{"formula": "Zr2Rh", "sg": "I4/mcm", "case": "(110) surface", "xc": "DFT (PBE)", "electron work function [eV]": 3.36}
{"formula": "RbAlGe", "sg": "P4/nmm", "xc": "DFT (r2SCAN)", "average volume per atom [Å³ per atom]": 27.6}
{"formula": "CrMoO6", "sg": "Imm2", "xc": "r2SCAN+U", "mass density [g/cm³]": 3.27, "formation energy ΔEcp relative to the most competing phases [meV per atom]": 92}
{"formula": "BaIr2Si2", "sg": "I4/mmm", "xc": "DFT (r2SCAN)", "average volume per atom [Å³ per atom]": 20.5}
{"formula": "LiMgAs", "sg": "F-43m", "xc": "r2SCAN+rVV10", "mass density [g/cm³]": 3.03, "formation energy ΔEcp relative to the most competing phases [meV per atom]": -90, "crystal binding energy relative to isolated atoms [eV/atom]": 3.05}
{"formula": "Si: the Si(001) surface with 1 N, 1 O and 1 Si added, structure 23b218", "xc": "Our DFT code (PBEsol)", "ΔE vs. initial structure [eV]": 0.62}
{"formula": "Zn2BeTe3", "sg": "Imm2", "case": "(100) surface", "xc": "DFT (r2SCAN)", "semilocal ionization energy [eV]": 5.35, "χ (semilocal DFT) [eV]": 3.00}
{"formula": "CrFeP2", "sg": "P21/m", "xc": "DFT (r2SCAN)", "formation energy per atom [eV/atom]": -0.44}
{"formula": "NaBaScSi2O7", "sg": "P21/m", "xc": "a calculation of Eu²⁺'s light (r2SCAN+U ΔSCF and a learned potential's force constants)", "Eu²⁺ emission bandwidth at 300 K [meV]": 442}
{"formula": "Cs3ScV2O8", "sg": "P-3m1", "xc": "DFT (r2SCAN)", "mass density [g/cm³]": 4.43, "formation energy ΔEcp relative to the most competing phases [meV per atom]": -5, "crystal binding energy relative to isolated atoms [eV/atom]": 5.48}
{"formula": "BaNiAs", "sg": "P21/c", "xc": "DFT (r2SCAN)", "formation energy per atom [eV/atom]": -0.91}
{"formula": "TiN/HfO2 (2.3 nm)/SiO2 (0.5 nm) with 3 N in the oxygen plane", "xc": "DFT (PBE)", "interfacial separation energy [J m⁻²]": 6.93}
{"formula": "La3Ga", "sg": "Pm-3m", "xc": "DFT (PBE)", "magnetization M [μB/atom]": 0.00}
{"formula": "Cd(IO3)2", "sg": "C2/c", "xc": "a hybrid's calculation of manganese's light (HSE06 ΔSCF on r2SCAN+U's structure, scaled to measurement)", "Mn²⁺ emission energy [eV]": 2.37}
{"formula": "Y2ThCu4", "sg": "Imm2", "xc": "DFT (r2SCAN)", "magnetization M [μB/atom]": 0.07}
{"formula": "HfN/HfO2 (2.1 nm)/SiO2 (0.5 nm) with 3 N in the oxygen plane and 4 Mo in the contact plane", "xc": "drift-diffusion with the PBEsol/HSE06 barrier", "threshold voltage Vth [V]": 0.289}
{"formula": "RbGeCl3", "sg": "R3c", "xc": "r2SCAN+rVV10", "formation energy per atom [eV/atom]": -1.54}
{"formula": "CsHf3Te2", "sg": "P4/mmm", "xc": "r2SCAN+rVV10", "calculated band gap [eV]": 0.00}
{"formula": "tantalum-doped MoS2 with a dopant concentration of 10^19 cm⁻³, grown at 700 °C and anion share 0.1", "xc": "VASP (PBEsol with hybrid band edges)", "remark": "in holes, at the solubility limit", "log₁₀(doping limit/cm⁻³)": 19.74}
{"formula": "ZnTe, doped with 10^18.62 cm⁻³ As and 10^18.5 cm⁻³ Al, grown at 1000 °C with anion share 0.66", "xc": "HSE (33% exact exchange) defect and phase energies in mass action", "remark": "in holes, at the solubility limit", "log₁₀(doping limit/cm⁻³)": 19.16}
{"formula": "simulated (HF)2(H2S)", "xc": "B3LYP-D3(BJ)", "maximum H–F bond elongation [pm]": 3.08}
{"formula": "MgSc2O4", "sg": "Fd-3m", "xc": "DFT (r2SCAN)", "formation energy per atom [eV/atom]": -3.56}
{"formula": "CaUO4", "sg": "R-3m", "case": "(01-12) surface", "xc": "DFT (r2SCAN)", "ionization energy [eV]": 6.79}
{"formula": "La2Ni2In", "sg": "Cmmm", "case": "(111) slab, spin-restricted", "xc": "DFT (r2SCAN)", "electron work function [eV]": 3.11}